First-principles data

V_O with added F near the a-SiO2/a-InGaZnO4 interface (model 2), 5.7 Å deep in a-SiO2, measured from interface 2; DFT-r2SCAN (remark: one site in one model; not checked against measurements); F binding energy relative to interstitial F 5.4 Å into a-SiO2, positive if bound, E_F at the VBM of a-InGaZnO4 3.55 eV; binding energy (positive if bound) relative to interstitial F 5.4 Å into the amorphous SiO2, Fermi level at mid-gap of amorphous InGaZnO4 4.31 eV; binding energy relative to interstitial F 5.4 Å into amorphous SiO2, bound positive, Fermi level at the amorphous InGaZnO4 conduction band edge 4.75 eV
clean NiSi(010) surface (indexed in Pnma with b as the shortest axis), O atom (bonded to N, and to Si of the surface) of intact adsorbed N2O, adsorbate coverage of 0.89 per nm²; PBEsol ΔSCF on r2SCAN+rVV10 geometries (remark: its lab check passed, but had no case like this; the thin slab distorts; the surface is metastable, as it has a lower form; at best metastable, as a reacted form is lower; a bond of the surface opens); E_B(O 1s) (E_F = 0, calibrated to one experimental line) 531.24 eV
V_O defect in amorphous In-Ga oxide, In/Ga = 1/2, site average; DD-PBE0 + transition-state theory with r2SCAN prefactors (remark: a learned potential made the glass; not checked against measurements; only 15 of 32 sites gave a value; in r2SCAN it would probably ionise first at most sites; a larger cell would probably lower r2SCAN's barrier at most sites); log10 vacancy hopping rate [s⁻¹], lowest-E_a jump, charge 0, 100 °C -9.6; log10 vacancy hopping rate [s⁻¹], lowest-E_a jump, charge 0, 250 °C -3.0; log10 vacancy hopping rate [s⁻¹], lowest-E_a jump, charge 0, 400 °C 0.7
N on O's site in amorphous In-Zn oxide (In:Zn = 5:1), mean over sites; HSE06 (relaxed in HSE06) (remark: a learned potential made the glass; not checked against measurements, and a related check on crystals missed); defect correlation energy U_eff -0.08 eV
amorphous indium-zinc oxide (1:5 In:Zn), Zn atom (neighbours O at 1.95, 1.96 and 2.00 Å; nearest metal Zn at 2.69 Å; 1.85 Å from the defect) at an O vacancy (charge +1; the missing O was bonded to 4 Zn; nearest metals Zn at 1.8 Å, Zn at 1.9 Å, Zn at 2.0 Å, Zn at 2.5 Å and Zn at 3.2 Å); LAK on r2SCAN geometries (remark: not checked against measurements; a learned potential made the glass; the isotropic part lacks core polarization; this form is never the stable one in HSE06); isotropic HFCC of ⁶⁷Zn 109 MHz; principal ⁶⁷Zn hyperfine coupling constant of smallest magnitude 100 MHz; ⁶⁷Zn HFC tensor principal value of intermediate magnitude 102 MHz; principal ⁶⁷Zn HFCC (largest in magnitude) 125 MHz
rough (110) surface of CsCl-type RuAl with 0.5 ML of self-adatoms on random lattice sites, averaged over 2 independent structures, in-plane cell area 101 Å²; r2SCAN + Boltzmann transport (remark: this method missed its lab check on pure metals; a lower electronic state was found but not used); surface diffuseness 1 − p (0 = fully specular) 0.770; current-direction-averaged slope of film resistivity versus inverse thickness per surface, thick-film limit 8.40 μΩ cm nm; thickness-normalised excess resistivity Δρ·d for one surface of a thick film, current in the [001] direction 4.76 μΩ cm nm; thickness-normalised excess resistivity Δρ·d for one surface of a thick film, current in the [1-10] direction 12.04 μΩ cm nm
the reaction SiHF* → SiH* + F* on Si-terminated NbSi2(10-12); harmonic transition-state theory on rev-vdW-DF2 (remark: this method missed its lab check on barriers; the surface itself rearranges); log₁₀ of the forward rate constant k_f (s⁻¹) at 200 °C 5.5; log₁₀ of the forward rate constant k_f (s⁻¹) at 300 °C 6.8; log₁₀ of the forward rate constant k_f (s⁻¹) at 400 °C 7.7; log₁₀(k_−1/s⁻¹), reverse step, per site with θ = 1 for each reacting adsorbate, T = 300 °C 6.1
wurtzite GaN with Be on 16.7% of the cation sites and Zr on 16.7% of the cation sites, stress-free, one quasi-random Ga32Be8Zr8N48 cell, single domain; DFT-PBEsol (remark: not checked against measurements); C11 287 GPa; C12 131 GPa; C13 117 GPa; C33 266 GPa; C44 80 GPa
Al [Fm-3m], (100) facet, unreconstructed surface; RPBE on rescaled PBEsol geometries (remark: not checked against measurements); electron work function 4.2 eV; vs experiment: work function = 4.2 eV (single crystal, (100) face, photoelectric)
antipolar orthorhombic (Pbca) ZrO2 with Nd on 6.25% of the cation sites and compensating vacancies on 1.56% of the O sites, stress-free, one quasi-random Zr30Nd2O63 cell; DFT (LDA) (remark: not checked against measurements); E − E_Pca2_1 -7.1 meV per formula unit
zinc-blende Si0.5Ge0.5 [F-43m], B at an interstitial site, chemically ordered alloy, total spin moment of 0 μ_B in the +1 charge state and 1 μ_B in the 0 charge state, with the 0 state in a metastable geometry; DFT-HSE06 (remark: one charge is never the lowest (negative U); from an extrapolated curve; such values missed their lab check); lattice relaxation energy in charge state 0, starting from the relaxed structure of charge state +1 0.13 eV; HR factor, q = 0, starting at the q = +1 geometry 7.4
Ti–Hf pair (neutral atoms, isolated), lowest-energy spin-unrestricted solution found; scalar-relativistic ωB97M-V (remark: unlike r2SCAN's); N_α − N_β at R = 1.3 Å 2; N_α − N_β at R = 1.4 Å 2; N_α − N_β at R = 1.5 Å 2; N_α − N_β at R = 1.6 Å 2
free-standing 2H-WS2 ML with Hf at one W site and an H atom adsorbed beside it; DFT-HSE06 (remark: the same atoms are lower as another defect; the spin is unsure; such sites, shapes and spins missed their lab check); net magnetic moment from spin at q = +1 2 μB
bare tungsten(110), reaction AlMe3 → AlMe2* + Me* (AlMe3 = trimethylaluminium) at a full inhibitor layer of butanethiol (bound by BuSH → C4H9* + S* + ½ H2; 2.7 per nm²), 1.48 nm² supercell, gas pressure 10 Pa; transition-state theory on r2SCAN+rVV10 (remark: not checked against measurements; from a constrained structure, not a true saddle; the inhibitors move aside, over an unknown barrier; the product can fall back, so it assumes a further step that takes 1 s; the top may be a constrained point on the way into the layer; with estimated vibrations); log10 of the net rate per site in s⁻¹ at 150 °C, ignoring competing reactions -3.7; log10 of the net rate per site in s⁻¹ at 250 °C, ignoring competing reactions -5.8; log10 of the net rate per site in s⁻¹ at 350 °C, ignoring competing reactions -7.3
amorphous gallium-zinc oxide (1:5 Ga:Zn), O atom (bonded to 1 Ga and 3 Zn; 3.78 Å from the defect) at interstitial H (charge -1; as a hydroxyl; nearest metals Zn at 2.2 Å, Ga at 2.3 Å, Zn at 2.5 Å, Zn at 2.6 Å and Zn at 2.7 Å); DFT-r2SCAN (remark: such values missed their lab check; a learned potential made the glass; metals trap two of the electrons, and in HSE06 such forms are almost never as stable as charge +1; includes a lasting rearrangement of the glass); ¹⁷O QCC (C_Q) -2.10 MHz; asymmetry parameter η of the electric field gradient tensor 0.31
(Al + Ta)-doped rutile TiO2 (8-f.u. cell, Ti sites substituted with 1 Al and 1 Ta), energetically most favorable arrangement found, (110) epilayer strained to match SnO2, Cm space group, axes of the rutile parent cell with a ≤ b, single-domain fixed-cell response at 0 K; DFT (LDA) (remark: the same calculation in r2SCAN+rVV10 missed its lab check; a very soft mode makes the permittivity uncertain normal to the film; functionals give different space groups; for one orientation of the dopants; the cell is polar, so this may be a frozen ferroelectric's response; undoped rutile TiO2 comes out much too soft); smallest principal value of the zero-frequency dielectric tensor 37.0; middle principal value of the diagonalised static permittivity tensor 78.2; max. principal static k-value 116